orthorhombic MgPRbSe4 (space group I222, No. 23) by r²SCAN+rVV10 => formation energy per atom -0.87 eV/atom
tetragonal CdSe4SnTl2 (space group I-42m, No. 121) by r²SCAN+rVV10 => calculated band-gap energy 0.92 eV; vs measured: band gap 1.39 eV (optical)
tetragonal HoIn6Na (space group P4/mmm, No. 123) by r2SCAN meta-GGA => average volume per atom 24.5 Å3/atom
tetragonal ordered In0.5Al0.5F2 (space group I4/mcm, No. 140) by r2SCAN meta-GGA => density 4.41 g/cm3, formation energy ΔE_cp relative to the most competing phases 39 meV/atom, energy of cohesion 4.75 eV/atom
orthorhombic KNiP2Rb (space group Cmcm, No. 63) by r2SCAN meta-GGA => formation energy per atom -0.59 eV/atom
LiTaMoO6 (space group P31c), gap: G0W0, wavelength: 285, thickness: 500 by r²SCAN with independent particles and G0W0's gap => polarization anisotropy of the absorption onset 0.02 eV, linear absorption coefficient at a wavelength of 285 nm 40.34 per μm, ion-clamped dielectric constant within the independent-particle approximation (IPA) 5.86, ν_d 14.8
orthorhombic Br2Mn (space group Pnnm, No. 58) by r²SCAN+U+rVV10 => formation energy per atom -1.22 eV/atom; vs measured: Br2Mn (P-3m1): formation enthalpy -387.4 kJ/mol, or -1.338 eV/atom (single crystal, 298 K)
cubic AlNbO4 (space group F-43m, No. 216) by r2SCAN meta-GGA => density 2.16 g/cm3, energy of cohesion 6.54 eV/atom
orthorhombic OsZr5 (space group Cmcm, No. 63) by r²SCAN+rVV10 => magnetization M 0.00 Bohr magnetons per atom
rhombohedral B2LiO6Ta (space group R-3, No. 148) by HSE06 hybrid DFT => static ε_r 29.3
trigonal K2PbS2 (space group P-3m1, No. 164) by r²SCAN+rVV10 => density 3.97 g/cm3, energy of cohesion 3.16 eV/atom
SnWO4 (space group P2/c) by r2SCAN meta-GGA => calculated Kane parameter E_p for the transition across the lowest direct bandgap 0.69 eV
rhombohedral LiScTe2 (space group R-3m, No. 166), temperature: 600, bands: hse06, carriers: electrons, doping: 19 by phonons at Γ and the response to a field (r²SCAN+rVV10) => relative permittivity ε_r (static, AMSET input) 21.4, effective polar optical phonon energy ħω_po 34 meV
Bi2ZnTiO6 (space group R3) by r2SCAN meta-GGA => magnetization M 0.00 Bohr magnetons per atom
orthorhombic Cs2CN2HCl (space group Pnma, No. 62) by r2SCAN meta-GGA => maximum phonon frequency ω_max at the Gamma point (no NAC) 3396 1/cm, wavenumber of the most intense Raman band in the 120–400 cm⁻¹ region 121 1/cm, absolute Raman efficiency of the dominant line in the 120–400 cm⁻¹ window 36.2 10⁻⁹ per cm and steradian, total Raman efficiency S_tot in the 120–400 cm⁻¹ window without LO lines 75.9 10⁻⁹ per cm and steradian, fraction of the full spectrum's integrated Raman intensity due to the strongest line from 120 to 400 cm⁻¹ 6 %
CeCo6Ni6B6 (space group R-3m) by r2SCAN meta-GGA => G-modulus 119.5 GPa, Young's modulus 301 GPa
alpha-ITe (space group P-1, No. 2) by r²SCAN+D4 => main component V_zz of the iodine EFG tensor 104.54 10²¹ V/m², EFG asymmetry parameter η at I 0.04, highest ¹²⁷I NQR frequency 521.5 MHz
monoclinic CLiSeY (space group C2/m, No. 12) by linear response in PBEsol => electron-phonon coupling strength 0.74
hexagonal BaMo2N4 (space group P6_322, No. 182) by GGA-PBEsol => magnetization M 0.00 Bohr magnetons per atom
rhombohedral ordered Cd0.5Zn0.5PS3 (space group R3, No. 146) by r²SCAN+rVV10 => density 3.46 g/cm3, formation energy ΔE_cp relative to the most competing phases 2 meV/atom, energy of cohesion 3.39 eV/atom
LiMg2In2 (space group Cmmm) by r2SCAN meta-GGA => bandwidth of hyperbolic dispersion 0.00 eV, chroma C* 2, color coordinate L* 89, a* (+ red, − green) -1, color coordinate b* -2, minimum plasma frequency over polarization directions 6.62 eV
cubic AuBiPb (space group F-43m, No. 216) by GGA-PBEsol => magnetization M 0.00 Bohr magnetons per atom
LiAlH4 (space group P21/c) by HSE06 hybrid DFT => calculated lowest direct bandgap 5.49 eV
hexagonal As2GeRu3Zr3 (space group P-62m, No. 189) by r2SCAN meta-GGA => formation energy per atom -0.94 eV/atom